First-principles data

- alpha-CsCl (Pm$\bar{3}$m, No. 221): r2SCAN+rVV10 elastic constant C$_{33}$ 40.5 GPa, elastic constant C$_{44}$ 12.0 GPa, elastic constant C$_{66}$ 12.0 GPa [lab value: C44 8.063 GPa (300 K)]
- rhombohedral BiFeO3 (R3c): r2SCAN+U elastic constant C$_{33}$ 158 GPa, elastic constant C$_{44}$ 39.0 GPa, elastic constant C$_{66}$ 54.5 GPa [lab value: C44 40 GPa (by acoustic pump-probe spectroscopy, on a single crystal)]
- hübnerite (manganese tungstate): r2SCAN elastic constant C$_{33}$ 277 GPa, elastic constant C$_{44}$ 66.1 GPa, elastic constant C$_{66}$ 37.1 GPa
- B2 TlCl: r2SCAN0 elastic constant C$_{33}$ 47.5 GPa, elastic constant C$_{44}$ 9.2 GPa, elastic constant C$_{66}$ 9.2 GPa [lab value: C44 7.6 GPa (single crystal)]
- TbN (Fm$\bar{3}$m, No. 225): r2SCANh elastic constant C$_{33}$ 354 GPa, elastic constant C$_{44}$ 129 GPa, elastic constant C$_{66}$ 129 GPa
- ThO$_2$ (Fm$\bar{3}$m, No. 225): LAK elastic constant C$_{33}$ 358 GPa, elastic constant C$_{44}$ 67.9 GPa, elastic constant C$_{66}$ 67.9 GPa [lab value: C44 79.7 GPa (fluorite, single crystal, 300 K, ultrasonic pulse-echo)]
- brucite MgO$_2$H$_2$: rVV10 elastic constant C$_{33}$ 70.1 GPa, elastic constant C$_{44}$ 26.2 GPa, elastic constant C$_{66}$ 56.3 GPa [lab value: C33 46.3 GPa (brucite, trigonal, single crystal, 300 K, Brillouin scattering), C44 21.7 GPa (brucite, trigonal, single crystal, 300 K, Brillouin scattering)]
- Ca3Fe2Si3O12 (Ia-3d): RPBE elastic constant C$_{33}$ 219 GPa, elastic constant C$_{44}$ 67.4 GPa, elastic constant C$_{66}$ 67.4 GPa [lab value: C44 85 GPa (andradite, garnet, single crystal, 298 K, 96 mol% andradite)]